First-principles data

Calculations on Ag₂CuIn (P3m1) (external pressure of 4 GPa) with DFT-r2SCAN yield a volume of 16.8 Å³ per atom.
Calculations on Ti₅Co₆Ni (Immm) (external pressure of 1.5 GPa) with PET-MAD-S 1.6 (machine-learned potential) yield a volume of 12.2 Å³ per atom.
With DFT-r2SCAN, we obtain for Cd5SnS5Se (Cm) a volume of 26.3 Å³ per atom.
With GAM, we obtain for AuInGeSe₄ (I4̄) a volume of 29.1 Å³ per atom.
Calculations on SrAl₂O₄ (P2₁) ((100) plane strained biaxially by -1.5%) with DFT-r2SCAN yield a volume of 13.5 Å³ per atom. As measured, unstrained SrAl2O4 (P21) has a volume of 13.71 Å³/atom (diffraction).
With DFT-r2SCAN, we obtain for Mg₇CuO₈ (R3̄m) (external pressure of 10 GPa) a volume of 8.8 Å³ per atom.
Calculations on Sr4Ni3As (Pmm2) with MACE-MPA-0 (machine-learned potential) yield a volume of 26.8 Å³ per atom.
With PET-MAD-S 1.6 (machine-learned potential), we obtain for In₇Bi₂ (P3̄1m) a volume of 27.7 Å³ per atom.
Calculations on W₂RuAg (P4/mmm) with DFT (LDA) yield a volume of 14.8 Å³ per atom.
With PET-OMat-S (machine-learned potential), we obtain for AgAl₂S₄ (P4̄2m) a volume of 22.5 Å³ per atom.
With r2SCAN+rVV10, we obtain for RuCo₂NiIrAl₅ (Amm2) a volume of 12.2 Å³ per atom.
Calculations on PbHg₃SSe₃ (P3m1) ((0001) plane strained biaxially by -4.5%) with vdW-DF3-opt2 yield a volume of 29.4 Å³ per atom.
Calculations on Ag₃InSe₂ (R32) with DFT (LDA) yield a volume of 20.4 Å³ per atom.
With HSE12s, we obtain for HfZrPt₁₂In₂ (I4/mmm) ((110) plane strained biaxially by +3%) a volume of 16.3 Å³ per atom.
Calculations on NiPtCuAl₃ (Pmm2) (external pressure of 5 GPa) with DFT-r2SCAN yield a volume of 15.4 Å³ per atom.
Calculations on LaFeSi₃ (I4mm) (uniaxial strain ε = -1.5% along [110]) with DFT-PBEsol yield a volume of 16.5 Å³ per atom.
With OFR2, we obtain for TiW₂CrN₂ (P4mm) a volume of 11.0 Å³ per atom.
Calculations on Hf₄Si₂AsS (P6̄m2) with MS-PBEl yield a volume of 18.9 Å³ per atom.
Calculations on Hf2Al2C3 (C2/m) with DFT-PBEsol yield a volume of 12.5 Å³ per atom.
With SevenNet-0 (machine-learned potential), we obtain for Fe₄Co₃ (I4/mmm) (external pressure of 8 GPa) a volume of 9.9 Å³ per atom.
Calculations on Mg3MnO4 (Pmmm) with DFT-r2SCAN yield a volume of 9.7 Å³ per atom.
Calculations on ZrCo₅ (Cmmm) with DFT-r2SCAN (remark: doubtful) yield a volume of 12.4 Å³ per atom.
With DFT-PBEsol, we obtain for HfSnS₂Te₂ (Imma) ((001) plane strained biaxially by -1.2%) a volume of 26.3 Å³ per atom.
Calculations on C₆H₁₆Cu₂N₂O₁₂ (P1̄) (external pressure of 1 GPa) with r2SCAN+rVV10 yield a volume of 8.4 Å³ per atom. In the lab, C6H16Cu2N2O12 (P-1) at ambient pressure shows a volume of 9.22 Å³/atom (293 K, diffraction).